DFT results

r2SCAN+U run on SnMo2F8 (Cm, no. 8) finished: total magnetic moment per atom = 0.00 μB/atom
r2SCAN run on LiYNi4B4 (C2) finished: mean atomic volume = 11.3 Å³/atom
r2SCAN+U run on NbVMoO8 (P1, no. 1) finished: formation energy from the elements = -2.35 eV/atom
r2SCAN run on KCoS2 (C2/c, no. 15) finished: mean atomic volume = 23.9 Å³/atom
r2SCAN+rVV10 run on CaBr2 (R-3m) finished: density = 3.44 g/cm^3, ΔE vs. competing phases = -857 meV atom⁻¹, crystal binding energy relative to isolated atoms = 4.02 eV/atom; vs measured: CaBr2 (Pnnm): density 3.353 g/cm³ (given as specific gravity), cohesive energy 259.9 kcal/mol
r2SCAN+U run on LaMnSbO (P4/nmm, no. 129) finished: density = 6.22 g/cm^3
r2SCAN run on Li2BaMg (Fm-3m, no. 225) finished: total magnetic moment per atom = 0.00 μB/atom
r2SCAN+U run on MnO2 (Pa-3, no. 205) finished: largest atomic magnetic moment = 2.63 μ_B, magnetic polarization J = 0.00 T, FM stabilisation energy against the most favourable competing order = -26 meV per magnetic atom; vs measured: MnO2 (rutile, P42/mnm): ordered moment 2.34 μB (for Mn, neutron scattering)
r2SCAN+rVV10 run on La2InSe4Cl (Pbam, no. 55), gap: HSE06, wavelength: 589, thickness: 500 finished: theoretical Kane energy EP of the lowest direct interband transition = 0.59 eV
r2SCAN+U run on Na2CaFe2O5 (P-1, no. 2) finished: largest atomic magnetic moment = 3.99 μ_B, magnetic polarization J = 0.00 T, FM stabilisation energy against the most favourable competing order = -20 meV per magnetic atom
PBE run on La2Mn2I (P63/mmc, no. 194) finished: largest atomic magnetic moment = 1.82 μ_B, magnetic polarization J = 0.00 T, unsigned degree of spin polarisation at EF = 0.0 %, FM stabilisation energy against the most favourable competing order = -38 meV per magnetic atom
r2SCAN+U run on CdVO3 (Pnma, no. 62) finished: mean atomic volume = 13.4 Å³/atom; vs measured: volume 13.39 Å³/atom (diffraction)